Computed values

r2SCAN+U+rVV10 gives ε-FeO(OH) (Pmn21) a mean atomic volume of 8 A^3/atom. Experiment gives FeO(OH) (Pmn21) a volume of 8.19 Å³/atom (diffraction).

r2SCAN meta-GGA gives KLiBeF4 (P31c, no. 159) a mean atomic volume of 13 A^3/atom.

r2SCAN+U predicts that MnP2O7 (P63/m, no. 176) has a mean atomic volume of 12 A^3/atom.

PBE0 predicts that elpasolite Cs2LiYCl6 (Fm-3m, no. 225) has a mean atomic volume of 29 A^3/atom. Experimentally, Cs2LiYCl6 (Fm-3m) has a volume of 28.82 Å³/atom (diffraction).

r2SCAN meta-GGA gives Y3SbSe3 (Pm-3m) a mean atomic volume of 29 A^3/atom.

r2SCAN+U predicts that AgVF7 (P21/m, no. 11) has a mean atomic volume of 16 A^3/atom.

r2SCAN+rVV10 gives Mn2CoH4Cl (I4mm, no. 107) a mean atomic volume of 13 A^3/atom.

r2SCAN meta-GGA predicts that FeNiPd2 (I4/mmm, no. 139) has a mean atomic volume of 13 A^3/atom.

r2SCAN meta-GGA predicts that Pb6Sn3S10 (I-4m2, no. 119) has a mean atomic volume of 27 A^3/atom.

r2SCAN+rVV10 gives BaNiC2 (I-4m2, no. 119) a mean atomic volume of 21 A^3/atom.

r2SCAN+rVV10 gives NaInSnSe4 (I-4, no. 82) a mean atomic volume of 31 A^3/atom.

DFT (PBE) predicts that Ni2TaTe2 (Pnma, no. 62) has a mean atomic volume of 21 A^3/atom. In experiments on it, the volume is 19.68 Å³/atom (diffraction).

r2SCAN meta-GGA gives LiZnAlF6 (P-31c, no. 163) a mean atomic volume of 10 A^3/atom.

DFT (PBE) gives Na3Fe2SbO6 (C2/m) a mean atomic volume of 12 A^3/atom. In the lab, it shows a volume of 11.28 Å³/atom (298 K, diffraction).

r2SCAN meta-GGA gives ZrVNiB6 (Pmma, no. 51) a mean atomic volume of 8 A^3/atom.

r2SCAN meta-GGA gives CsRbO (P21/m, no. 11) a mean atomic volume of 29 A^3/atom.

DFT (PBE) predicts that chalcopyrite ZnSnP2 (I-42d, no. 122) has a mean atomic volume of 23 A^3/atom.

r2SCAN+rVV10 gives HoOCl (R-3m, no. 166) a mean atomic volume of 19 A^3/atom. Experimentally, HoOCl (P4/nmm) has a volume of 16.68 Å³/atom (diffraction).

HSE06 hybrid DFT gives RbPdCrF6 (F-43m, no. 216) a mean atomic volume of 15 A^3/atom.

r2SCAN+U predicts that MnSnO4 (P-421m) has a mean atomic volume of 11 A^3/atom.

r2SCAN+U gives K2V4O9 (I-4) a mean atomic volume of 17 A^3/atom.

DFT (PBE) gives Li2MgCl4 (Fd-3m, no. 227) a mean atomic volume of 21 A^3/atom.

r2SCAN+rVV10 gives Li2SnSe3 (P6322, no. 182) a mean atomic volume of 20 A^3/atom. As measured, Li2SnSe3 (Cc) has a volume of 25.08 Å³/atom (173 K, diffraction).

DFT (PBE) predicts that SrAs (P-62m) has a mean atomic volume of 31 A^3/atom.

r2SCAN meta-GGA gives Rb2HgPdF6 (I4/m, no. 87) a mean atomic volume of 18 A^3/atom.

r2SCAN meta-GGA gives LiTaCo2H6 (P4/mmm, no. 123) a mean atomic volume of 7 A^3/atom.

r2SCAN+rVV10 gives Li2TeO4 (Cmmm) a mean atomic volume of 11 A^3/atom. Measurements on Li2TeO4 (P4122) find a volume of 10.82 Å³/atom (diffraction).

r2SCAN+rVV10 gives MnInCl3 (R-3, no. 148) a mean atomic volume of 28 A^3/atom.

r2SCAN meta-GGA predicts that wurtz-stannite Ag2CdGeS4 has a mean atomic volume of 23 A^3/atom.

r2SCAN+rVV10 gives MnPdGa (P63/mmc, no. 194) a mean atomic volume of 15 A^3/atom.

HSEsol predicts that CsGaSe2 (I-4m2) has a mean atomic volume of 29 A^3/atom.

r2SCAN+rVV10 gives BaLa2O4 (Pnma, no. 62) a mean atomic volume of 18 A^3/atom.